Calculated properties

Q: What does HSE06 hybrid DFT give for trigonal BSO4F (space group P3, no. 143)?
A: The calculated bandgap energy is 9.07 eV.

Task: estimate the r2SCAN meta-GGA result for monoclinic YThB5 (space group P2_1/c, no. 14).
Answer: mean linear thermal expansion coefficient at 300 K within the full quasi-harmonic approximation (r2SCAN) 5.4 ppm/°C, fraction of the positive contribution to thermal expansion canceled by modes with negative Grüneisen parameters at 300 K (r2SCAN) 0.00 % and mean (∂P/∂T)_V (300–1000 K, r2SCAN) 2.91 MPa/K

Task: estimate the r²SCAN+rVV10 result for cubic LiSn2S4 (space group Fd-3m, no. 227).
Answer: total magnetic moment per atom 0.00 μB/atom

Task: estimate the DD-r²SCANH with spin-orbit coupling result for rhombohedral ordered GaTe0.5Se0.5 (space group R3m, no. 160).
Answer: calculated bandgap energy 1.12 eV
Experimentally, GaTe0.5Se0.5 (alloy, monoclinic, C2/m) has a band gap of 1.8 eV (nanostructure, photoluminescence).

Task: estimate the r2SCAN meta-GGA result for orthorhombic ZnGaGeN3 (space group C222_1, no. 20) (temperature: 300).
Answer: κph ∥ c (300 K, BTE, r2SCAN) 76.59 W/m-K

Q: What does GGA-PBEsol give for rhombohedral K3Mn2O8 (space group R-3m, no. 166)?
A: The formation energy per atom is -1.68 eV atom⁻¹.

Task: estimate the r²SCAN+rVV10 result for orthorhombic MgBe5As2Se3 (space group Imm2, no. 44).
Answer: G 44 GPa and Young's modulus of elasticity 111 GPa

Task: estimate the r2SCAN meta-GGA result for orthorhombic Ba2HgS3 (space group Pnma, no. 62).
Answer: atomic volume 28.5 Å^3/atom

Task: estimate the HSE06 hybrid DFT result for cubic MgRh2Se4 (space group Fd-3m, no. 227).
Answer: calculated bandgap energy 1.58 eV

Task: estimate the GGA-PBEsol result for rhombohedral Au3Si4P4H (space group R3m, no. 160).
Answer: G 28 GPa and Young's modulus of elasticity 74 GPa

Q: What does r2SCAN meta-GGA give for tetragonal NaSrTiReO6 (space group P4mm, no. 99) (remark: the magnetic order is undecided)?
A: The total magnetic moment per atom is 0.00 μB/atom.

Q: What does r2SCAN meta-GGA give for tetragonal BiZr2O2 (space group I4/mmm, no. 139)?
A: The G is 72 GPa and the Young's modulus of elasticity is 185 GPa.

Task: estimate the r²SCAN, for the best-conducting or the mean polarisation result for rhombohedral Ca3Sc2S5 (space group R-3m, no. 166) (wavelength: 555, thickness: 200).
Answer: lowest plasmon resonance energy (max-conductivity or avg. polarization) 1.80 eV

Q: What does r²SCAN+U give for BaMn2VO4(AsO4) (space group Ibca)?
A: The G is 40 GPa and the Young's modulus of elasticity is 105 GPa.

Task: estimate the r2SCAN meta-GGA result for monoclinic TlAsO3 (space group P2_1/c, no. 14).
Answer: total magnetic moment per atom 0.00 μB/atom

Task: estimate the r²SCAN+rVV10, from the Fermi surface result for cubic HgTe3 (space group Im-3m, no. 229).
Answer: average plasma frequency 7.32 eV